Computed values

compound, space group, functional, average volume per atom [Å³/atom], observed
K2CaCdSb2, P-4m2, SCAN+rVV10, 34.0, -
silver tetrachloroaurate (AgAuCl4), #15, r2SCAN+D3(BJ), 24.3, volume 24.88 Å³/atom (diffraction)